Cs2Mg2AsSb (P4mm) by PET-MAD-S 1.6 (machine-learned potential) (remark: doubtful) => mean κ_lat (T = 300 K) 1.760 W/mK, κL (⊥ c, 300 K) 2.297 W/mK, lattice thermal conductivity parallel to c (300 K) 0.684 W/mK, mean phonon thermal conductivity κph at 300 K, excluding phonon-isotope scattering 1.776 W/mK
ZrBa₂GeO₆ (Fm3̄m) by PET-OMat-S (machine-learned potential) => mean κ_lat (T = 300 K) 7.526 W/mK, mean phonon thermal conductivity κph at 300 K, excluding phonon-isotope scattering 7.602 W/mK
C (carbon) (Fd3̄m) by r²SCAN+rVV10 => mean κ_lat (T = 300 K) 2376 W/mK, mean phonon thermal conductivity κph at 300 K, excluding phonon-isotope scattering 3389 W/mK; vs experimental value: thermal conductivity 2000 W/(m K) (diamond, type I)
Co₂LiNaO₄ (R3̄m), (2,2) superlattice by DFT-PBEsol => mean κ_lat (T = 300 K) 23.11 W/mK, κL (⊥ c, 300 K) 31.88 W/mK, lattice thermal conductivity parallel to c (300 K) 5.561 W/mK, mean phonon thermal conductivity κph at 300 K, excluding phonon-isotope scattering 23.33 W/mK
InSe (indium monoselenide) (Pnnm) by DFT (r2SCAN) => mean κ_lat (T = 300 K) 4.288 W/mK, mean phonon thermal conductivity κph at 300 K, excluding phonon-isotope scattering 4.337 W/mK; vs experimental value: InSe (γ, R3m): thermal conductivity 8.5 W/(m K) (in the basal plane)
ordered Sc₀.₅Al₀.₅N (P3m1), uniaxial [112̄0] strain of -2.25% by PET-MAD-S 1.6 (machine-learned potential) => mean κ_lat (T = 300 K) 67.01 W/mK, κL (⊥ c, 300 K) 74.49 W/mK, lattice thermal conductivity parallel to c (300 K) 52.05 W/mK, mean phonon thermal conductivity κph at 300 K, excluding phonon-isotope scattering 67.04 W/mK
TiGeO₄ (I4̄m2) by PET-MAD-S 1.6 (machine-learned potential) => mean κ_lat (T = 300 K) 18.40 W/mK, κL (⊥ c, 300 K) 20.39 W/mK, lattice thermal conductivity parallel to c (300 K) 14.41 W/mK, mean phonon thermal conductivity κph at 300 K, excluding phonon-isotope scattering 18.67 W/mK
cubic mercury telluride (F4̄3m), uniaxial [110] strain of -0.5% by DFT (r2SCAN) (remark: doubtful: the differences between the cells may be largely numerical noise or rounding) => mean κ_lat (T = 300 K) 1.282 W/mK, mean phonon thermal conductivity κph at 300 K, excluding phonon-isotope scattering 1.285 W/mK; vs experimental value: HgTe (F-43m): thermal conductivity 2 W/(m K) (298 K, undoped)
AlSb (aluminum antimonide) (P4₂/mnm), uniaxial [110] strain of -1% by PET-MAD-S 1.6+D3(BJ) (machine-learned potential) => mean κ_lat (T = 300 K) 15.60 W/mK, κL (⊥ c, 300 K) 13.32 W/mK, lattice thermal conductivity parallel to c (300 K) 20.17 W/mK, mean phonon thermal conductivity κph at 300 K, excluding phonon-isotope scattering 15.84 W/mK; vs experimental value: unstrained AlSb (F-43m): thermal conductivity 0.6 W/(cm K) (298 K, lattice part); unstrained AlSb (sphalerite, F-43m): thermal conductivity 60 W/(m K) (300 K)
Zn3Se2S (Cmc21) by PET-MAD-S 1.6 (machine-learned potential) => mean κ_lat (T = 300 K) 14.64 W/mK, mean phonon thermal conductivity κph at 300 K, excluding phonon-isotope scattering 15.35 W/mK
Mg3NSb (Pm-3m), at 4 GPa by PET-OMat-S (machine-learned potential) => mean κ_lat (T = 300 K) 8.626 W/mK, mean phonon thermal conductivity κph at 300 K, excluding phonon-isotope scattering 8.880 W/mK
monoclinic cobalt diarsenide, uniaxial [010] strain of +0.5% by PET-OMat-S (machine-learned potential) => mean κ_lat (T = 300 K) 18.27 W/mK, mean phonon thermal conductivity κph at 300 K, excluding phonon-isotope scattering 18.27 W/mK; vs experimental value: unstrained CoAs2 (P21/c): thermal conductivity 11.7 W/(m K) (polycrystal, 300 K, total thermal conductivity)
rock-salt magnesium selenide, uniaxial [111] strain of -2.25% by PET-MAD-S 1.6 (machine-learned potential) => mean κ_lat (T = 300 K) 11.03 W/mK, κL (⊥ c, 300 K) 10.59 W/mK, lattice thermal conductivity parallel to c (300 K) 11.91 W/mK, mean phonon thermal conductivity κph at 300 K, excluding phonon-isotope scattering 11.37 W/mK
ZnMg₂O₃ (P6̄m2), +1% (0001) biaxial strain by DFT (r2SCAN) => mean κ_lat (T = 300 K) 24.93 W/mK, κL (⊥ c, 300 K) 22.93 W/mK, lattice thermal conductivity parallel to c (300 K) 28.91 W/mK, mean phonon thermal conductivity κph at 300 K, excluding phonon-isotope scattering 25.72 W/mK
AlBAs₂ (P4̄m2), -0.5% (001) biaxial strain by PET-OMAD-S+D3(BJ) (machine-learned potential) => mean κ_lat (T = 300 K) 77.99 W/mK, κL (⊥ c, 300 K) 85.95 W/mK, lattice thermal conductivity parallel to c (300 K) 62.08 W/mK, mean phonon thermal conductivity κph at 300 K, excluding phonon-isotope scattering 78.94 W/mK
ordered Mg₀.₆Zn₀.₄O (Immm), at p = 2 GPa by DFT (r2SCAN) => mean κ_lat (T = 300 K) 15.15 W/mK, mean phonon thermal conductivity κph at 300 K, excluding phonon-isotope scattering 15.48 W/mK
B3 zinc oxide, [001], [110] shear strain component = +1.12% by PET-OMat-S (machine-learned potential) => mean κ_lat (T = 300 K) 51.55 W/mK, mean phonon thermal conductivity κph at 300 K, excluding phonon-isotope scattering 56.74 W/mK; vs experimental value: unstrained ZnO (P63mc): thermal conductivity 60 W/(m K) (300 K)
chalcostibite copper antimony disulfide (Pnma) by PET-OMAD-S (machine-learned potential) => mean κ_lat (T = 300 K) 2.845 W/mK, mean phonon thermal conductivity κph at 300 K, excluding phonon-isotope scattering 2.855 W/mK; vs experimental value: thermal conductivity 1.5 W/(m K) (300 K)
Y₂Se₃ (yttrium(III) selenide) (P2₁/m) by PET-OMAD-S (machine-learned potential) (remark: doubtful) => mean κ_lat (T = 300 K) 2.594 W/mK, mean phonon thermal conductivity κph at 300 K, excluding phonon-isotope scattering 2.621 W/mK
SiGe3C4 (P-43m) by DFT-PBEsol => mean κ_lat (T = 300 K) 174.1 W/mK
ordered Sr₀.₅Ca₀.₅O (P4/nmm), (2,2) superlattice by PET-MAD-S 1.6 (machine-learned potential) => mean κ_lat (T = 300 K) 7.384 W/mK, κL (⊥ c, 300 K) 7.640 W/mK, lattice thermal conductivity parallel to c (300 K) 6.872 W/mK, mean phonon thermal conductivity κph at 300 K, excluding phonon-isotope scattering 7.415 W/mK
Mg3ZnO4 (Pmm2) by DFT (r2SCAN) => mean κ_lat (T = 300 K) 27.45 W/mK, mean phonon thermal conductivity κph at 300 K, excluding phonon-isotope scattering 28.41 W/mK
tetragonal platinum(II) sulfide by PET-OMat-S (machine-learned potential) => mean κ_lat (T = 300 K) 58.17 W/mK, κL (⊥ c, 300 K) 58.51 W/mK, lattice thermal conductivity parallel to c (300 K) 57.50 W/mK, mean phonon thermal conductivity κph at 300 K, excluding phonon-isotope scattering 60.73 W/mK
stishovite (silica) (P4₂/mnm), uniaxial [100] strain of -2% by PET-OMAD-S+D3(BJ) (machine-learned potential) => mean κ_lat (T = 300 K) 100.1 W/mK, κL (⊥ c, 300 K) 84.01 W/mK, lattice thermal conductivity parallel to c (300 K) 132.3 W/mK, mean phonon thermal conductivity κph at 300 K, excluding phonon-isotope scattering 102.7 W/mK; vs experimental value: unstrained SiO2 (P42/mnm): thermal conductivity 80 W/(m K) (single crystal, 295 K, time-domain thermoreflectance)
ZnSc₂O₄ (R3m), at p = 8 GPa by DFT (r2SCAN) (remark: doubtful: two programs disagree under PBEsol) => mean κ_lat (T = 300 K) 8.400 W/mK, lattice thermal conductivity parallel to c (300 K) 6.241 W/mK, mean phonon thermal conductivity κph at 300 K, excluding phonon-isotope scattering 8.496 W/mK
SiGe (P-6m2) by DFT (r2SCAN) (remark: doubtful: two programs disagree under PBEsol) => mean κ_lat (T = 300 K) 84.81 W/mK, lattice thermal conductivity parallel to c (300 K) 67.74 W/mK
Li₂O (lithium oxide) (Fm3̄m), uniaxial [111] strain of +3% by DFT-PBEsol (remark: doubtful) => mean κ_lat (T = 300 K) 17.07 W/mK
Al5BN6 (P31m), +1% uniaxial strain along [0001] by PET-OMat-S+D3(BJ) (machine-learned potential) => mean κ_lat (T = 300 K) 116.5 W/mK, κL (⊥ c, 300 K) 112.8 W/mK, lattice thermal conductivity parallel to c (300 K) 123.7 W/mK, mean phonon thermal conductivity κph at 300 K, excluding phonon-isotope scattering 117.1 W/mK
TlAgSSe (I2₁2₁2₁) by DFT (r2SCAN) (remark: doubtful) => mean κ_lat (T = 300 K) 0.970 W/mK, mean phonon thermal conductivity κph at 300 K, excluding phonon-isotope scattering 0.972 W/mK
ordered Mg₀.₈Zn₀.₂Te (I4̄m2) by DFT (r2SCAN) => mean κ_lat (T = 300 K) 10.14 W/mK, κL (⊥ c, 300 K) 11.39 W/mK, mean phonon thermal conductivity κph at 300 K, excluding phonon-isotope scattering 10.57 W/mK
ordered Si₀.₈₇₅Sn₀.₁₂₅ (I4̄2m) by PET-OMat-S (machine-learned potential) => mean κ_lat (T = 300 K) 36.66 W/mK, κL (⊥ c, 300 K) 39.05 W/mK, lattice thermal conductivity parallel to c (300 K) 31.89 W/mK, mean phonon thermal conductivity κph at 300 K, excluding phonon-isotope scattering 39.78 W/mK
Zn₂SiO₄ (zinc silicate) (I4̄2m) by DFT (r2SCAN) => mean κ_lat (T = 300 K) 18.50 W/mK, κL (⊥ c, 300 K) 15.99 W/mK, mean phonon thermal conductivity κph at 300 K, excluding phonon-isotope scattering 19.28 W/mK